Simulation summary

r2SCAN+D3(BJ) gives Sn_Sb (3-fold site) in Sb4 Te7 Y1 (space group P-3m1) (1 in 12) a lattice constant a of 4.328 Å, a lattice constant c of 24.32 Å, a mean distance from the doped site to its 3 nearest neighbours of 3.079 Å and a change in volume per atom of 0.390 %. r²SCAN predicts that As2 Cu1 O2 Y2 Zn1 (space group P-4m2) has a lattice constant a of 3.864 Å and a lattice constant c of 9.001 Å. r²SCAN predicts that Pt_Cu (site 2 of 6) in Cu-In compound Cu₁₅In₄ (space group P4/mmm) (6.67% Pt) (remark: doubtful: the k-mesh, or the interpolation on it, may be too coarse) has a lattice constant a of 3.847 Å and a lattice constant c of 17.95 Å. r²SCAN gives hafnium iridium silicide (HfIr₆Si₄) (space group P-6m2) a lattice constant a of 6.962 Å and a lattice constant c of 3.764 Å. r²SCAN predicts that Zr4FeGa (space group P4/mcc) has a lattice constant a of 6.484 Å, a lattice constant c of 5.646 Å, a density of 6.861 g/cm³, a mean distance to the nearest neighbour of 2.699 Å and a shortest distance between two atoms of 2.674 Å. HSE gives iridium indium bismuth oxide (IrIn₂BiO₈) (space group Cmmm) (remark: not the ground state) a lattice constant a of 6.703 Å, a lattice constant b of 6.909 Å, a lattice constant c of 6.486 Å, a density of 8.389 g/cm³, a mean distance to the nearest neighbour of 1.996 Å and a shortest distance between two atoms of 1.904 Å. r²SCAN gives yttrium molybdenum oxide (YMoO₃) (space group Pnma) (remark: not the ground state) a lattice constant a of 5.807 Å, a lattice constant b of 7.836 Å, a lattice constant c of 5.401 Å, a density of 6.293 g/cm³, a mean distance to the nearest neighbour of 2.135 Å and a shortest distance between two atoms of 2.108 Å. HSE06+D3 predicts that hafnium trisulfide (space group P2₁/m) has a lattice constant a of 5.078 Å, a lattice constant b of 3.579 Å and a lattice constant c of 9.131 Å. In the lab, HfS3 (P21/m) shows a = 5.114, b = 3.608, c = 8.974 Å (monoclinic ZrSe3-type, powder XRD, on the paper's own axes). r²SCAN predicts that Cd_Pt in platinum pernitride (space group Pa-3) (1 in 16) has a lattice constant a of 4.846 Å, a mean distance from the doped site to its 6 nearest neighbours of 2.207 Å and a change in volume per atom of 1.611 %. r²SCAN gives Ca5 F2 N4 Ta1 (space group Amm2) a lattice constant a of 6.994 Å, a lattice constant b of 9.611 Å and a lattice constant c of 5.784 Å. r²SCAN predicts that As_O (site 3 of 3) in barium tantalum oxide (Ba₅Ta₄O₁₅) (space group P-3m1) (1 in 15) has a lattice constant a of 6.023 Å, a lattice constant c of 12.21 Å, a mean distance from the doped site to its nearest neighbour of 2.534 Å and a change in volume per atom of 7.652 %. r²SCAN predicts that Cd_Si in FeB-type titanium monosilicide (space group Pnma) (1 in 16) has a lattice constant a of 6.555 Å, a lattice constant b of 3.658 Å, a lattice constant c of 5.024 Å, a mean distance from the doped site to its 9 nearest neighbours of 2.690 Å and a change in volume per atom of 2.159 %. HSE gives cesium rubidium sulfide (CsRbS₂) (space group Imm2) a lattice constant a of 5.128 Å, a lattice constant b of 7.197 Å and a lattice constant c of 8.858 Å. r2SCAN+D3(BJ) predicts that MgC₅P₂H₁₆O₉Cl₂ (space group P-1) has a lattice constant a of 7.298 Å, a lattice constant b of 8.261 Å and a lattice constant c of 11.71 Å. r²SCAN predicts that Ta_V in scheelite-type yttrium orthovanadate (space group I4₁/a) (1 in 4) has a lattice constant a of 5.082 Å, a lattice constant c of 11.14 Å, a mean distance from the doped site to its 4 nearest neighbours of 1.862 Å and a change in volume per atom of 1.597 %. r²SCAN gives the Mg-Co-Sn compound MgCo₄Sn₆ (space group I-42m) a lattice constant a of 6.582 Å, a lattice constant c of 9.344 Å, a density of 7.976 g/cm³, a mean distance to the nearest neighbour of 2.550 Å and a shortest distance between two atoms of 2.488 Å. r²SCAN predicts that Mg_Ti in Ti-Ag-Zn compound TiAgZn₆ (space group P4/mmm) (1 in 4) has a lattice constant a of 4.083 Å, a lattice constant c of 7.122 Å, a mean distance from the doped site to its 12 nearest neighbours of 2.805 Å and a change in volume per atom of 0.955 %. GGA-PBEsol predicts that the Ir-Co compound Ir₂Co (space group C2/m) has a lattice constant a of 9.624 Å, a lattice constant b of 2.679 Å, a lattice constant c of 6.229 Å and a β of the conventional cell of 104.9 °. GGA-PBEsol predicts that Cu_Ni in Mg-Ni-Au compound MgNiAu₆ (space group P4/mmm) (1 in 4) has a lattice constant a of 5.675 Å, a lattice constant c of 4.014 Å, a mean distance from the doped site to its 12 nearest neighbours of 2.833 Å and a change in volume per atom of 0.221 %. r2SCAN+D3(BJ) gives Sn_Bi (6-fold site) in Bi1 Sb1 Te3 (space group Pmn2₁) (1 in 8) a lattice constant a of 4.280 Å, a lattice constant b of 13.18 Å, a lattice constant c of 12.10 Å, a mean distance from the doped site to its 6 nearest neighbours of 3.154 Å and a change in volume per atom of -0.499 %. GGA-PBEsol predicts that potassium lithium antimonide (KLi₂Sb) (space group R3m) has a lattice constant a of 4.762 Å and a lattice constant c of 18.16 Å. r²SCAN gives Cd3ZnSe4 (space group Amm2) a lattice constant a of 4.242 Å, a lattice constant b of 8.514 Å and a lattice constant c of 12.06 Å. r2SCAN+D3(BJ) predicts that In_Al in calcium aluminum selenide (Ca₂Al₂Se₅) (space group P-3m1) (1 in 8) has a lattice constant a of 4.023 Å, a lattice constant c of 16.69 Å, a mean distance from the doped site to its 4 nearest neighbours of 2.612 Å and a change in volume per atom of 1.340 %. HSE predicts that cubic KTO has a lattice constant a of 3.988 Å, a density of 7.018 g/cm³, a mean distance to the nearest neighbour of 2.159 Å and a mean distance from Ta to its 6 nearest neighbours of 1.994 Å. Experimentally, it has a = 3.99 Å (perovskite, cubic perovskite cell) and a density of 7.015 g/cm³ (cubic, single crystal).